Computed values

Q: What does r2SCAN meta-GGA give for orthorhombic AgMgPO₄ in Cmcm?
A: The bulk modulus B is 114 GPa.

Q: What does r2SCAN meta-GGA give for monoclinic Li₂FeTiO₄ in Cm?
A: The volumetric mass density is 4.24 g/cm³, the E_compound − E_competing phases is 61 meV/atom and the cohesive energy is 5.43 eV/atom.

Task: estimate the r2SCAN meta-GGA result for the orthorhombic Cu₂SnTe₂S (310) surface in Cmc2₁.
Answer: γ_surf 0.3 J m-2

Q: What does r2SCAN meta-GGA give for tetragonal SrPdIn₃ in I4mm?
A: The atomic volume is 26 Å³ per atom.

Task: estimate the r2SCAN meta-GGA result for the cubic ScNi₃ (221) surface in Pm3̄m.
Answer: γ_surf 2.1 J m-2

Q: What does r2SCAN meta-GGA give for orthorhombic Y₃Cu₂ in Cmmm?
A: The net magnetic moment μ is 0.0 μ_B/atom.

Q: What does r2SCAN+rVV10 give for half-Heusler ZrCoBi?
A: The bulk modulus B is 135 GPa.

Task: estimate the r2SCAN+U result for the perovskite DyGaO₃ (001) surface.
Answer: γ_surf 1.6 J m-2

Experiment gives Ba5Sb4 (Gd5Si4 type, Pnma) a density of 5.37 g/cm³ (X-ray density, X-ray diffraction).
Q: What does r2SCAN meta-GGA give for orthorhombic Ba₅Sb₄ in Cmce?
A: The volumetric mass density is 5.21 g/cm³, the E_compound − E_competing phases is -38 meV/atom and the cohesive energy is 3.58 eV/atom.

Task: estimate the HSE06 hybrid DFT result for Al2GeSe in I-42d.
Answer: theoretical bandgap 1.8 eV

Q: What does r2SCAN meta-GGA give for the trigonal SnV₂O₆ (101̄2) surface in P3̄1m?
A: The electron work function is 5.7 eV.

Q: What does r2SCAN meta-GGA give for monoclinic Cu₂ZnGeTeS₃ in Cm?
A: The volumetric mass density is 4.96 g/cm³, the E_compound − E_competing phases is 52 meV/atom and the cohesive energy is 3.47 eV/atom.

Task: estimate the r2SCAN meta-GGA result for hexagonal TcRu in P6̄m2.
Answer: net magnetic moment μ 0.0 μ_B/atom

Task: estimate the r2SCAN meta-GGA result for rhombohedral Mg₂Pt₃O₈ in R3̄m.
Answer: bulk modulus B 145 GPa

Q: What does r2SCAN meta-GGA give for the tetragonal Zn₄MnTe₄Se (210) surface in I4̄?
A: The valence band maximum below the vacuum level is 5.3 eV.

Q: What does PBEsol+DMFT at 1200 K, paramagnetic give for cubic Sr₂NiNbO₆ in Fm3̄m (double counting: following, bands: pbesol, kelvin: 1200)?
A: The gap in the paramagnetic DMFT spectral function is 0.0 eV, the m*/m_band (DMFT) is 2.02, the DMFT Sommerfeld coefficient Cel/T per formula unit is 19.8 mJ/(mol K²), the maximum persistent local magnetic moment along one axis in the paramagnetic state (DMFT) is 0.91 μB and the largest unscreened (instantaneous) local moment along one axis within DMFT is 1.392 μB.

Task: estimate the diffusion Monte Carlo on cohesion (with LDA's fixed nodes, against r2SCAN+rVV10) result for C2H6TeSBr4 in P-1.
Answer: DMC correction to the cohesive energy -0.05 eV/atom

Task: estimate the r2SCAN meta-GGA result for tetragonal Co₄Pt₃ in I4/mmm.
Answer: heat of formation -0.1 eV/atom

Q: What does r2SCAN meta-GGA give for the (110) surface of Na13Pb2 in P-1?
A: The electron work function is 2.4 eV.

Task: estimate the r2SCAN meta-GGA result for orthorhombic Gd₃GaO₆ in Cmc2₁.
Answer: theoretical bandgap 4.1 eV

Q: What does r2SCAN meta-GGA give for cubic La₁₂Co₆Al in Im3̄ (remark: the magnetic order is undecided)?
A: The maximum local moment m_max is 0.99 μB, the saturation magnetic polarisation Js is 0.02 T, the unsigned degree of spin polarisation at EF is 8 % and the energy of the lowest non-ferromagnetic order relative to the ferromagnetic state is -17 meV per magnetic atom.

Task: estimate the r2SCAN meta-GGA result for tetragonal TaW₄Si₁₀ in I4/mmm.
Answer: atomic volume 14 Å³ per atom

Task: estimate the PBEsol+DMFT at 600 K with a fixed double counting, paramagnetic result for orthorhombic TiGeSi in Cmcm.
Answer: gap in the paramagnetic DMFT spectral function 0.0 eV, m*/m_band (DMFT) 1.10, DMFT Sommerfeld coefficient Cel/T per formula unit 2.0 mJ/(mol K²), DMFT local moment μ_loc (instantaneous) 1.635 μB and long-lived local magnetic moment (DMFT) 0.10 μB

Q: What does a photovoltaic cell's simulation (drift-diffusion, with HSE06's gap and AMSET on r2SCAN's bands) give for cubic Sb₄SiSe₈ in F4̄3m?
A: The ηPV (450 nm laser illumination) is 15.1 %, the FF (laser, λ = 450 nm) is 75 %, the zero-bias spectral responsivity (SR) at a laser wavelength of 450 nm is 362 mA/W and the open-circuit voltage under 450 nm laser illumination is 0.56 V.

Q: What does r2SCAN meta-GGA give for orthorhombic CaPtGe₂ in Immm?
A: The heat of formation is -0.8 eV/atom.

Q: What does r2SCAN meta-GGA give for the monoclinic Cd₂Ge₂AsP₃ (201) surface in C2?
A: The γ_surf is 0.7 J m-2.

Q: What does r2SCAN meta-GGA give for hexagonal Zr₂TcAl₃ in P6₃/mmc?
A: The G is 90 GPa and the modulus of elasticity is 224 GPa.

Task: estimate the r2SCAN+rVV10 result for orthorhombic Mg₂BiN in Imma.
Answer: G 40 GPa and modulus of elasticity 102 GPa

Experimentally, CdVO3 (Pnma) has a net moment of 0.2 μB/atom (roughly, at 2 K, by SQUID magnetometry, on a polycrystal).
Task: estimate the r2SCAN+U result for CdVO3 in Pnma.
Answer: net magnetic moment μ 0.2 μ_B/atom

Q: What does r2SCAN+rVV10 give for tetragonal NaZn₂GaSe₄ in I4̄?
A: The heat of formation is -0.8 eV/atom.

Task: estimate the spin-polarised G0W0@r2SCAN (with PBEsol+U's spin-orbit coupling added) result for rhombohedral Li₂MnWO₆ in R3 (start: r²SCAN).
Answer: spin–orbit-corrected G₀W₀(r²SCAN) bandgap 2.45 eV, conduction band edge spin splitting (r2SCAN+G0W0 with SOC) 0.00 eV and E(lowest empty d) − E_CBM (G₀W₀/r²SCAN + SOC) 0.00 eV

Q: What does r2SCAN meta-GGA give for the monoclinic Sr₂IrNbO₆ (311̄) surface in C2/m?
A: The γ_surf is 1.6 J m-2.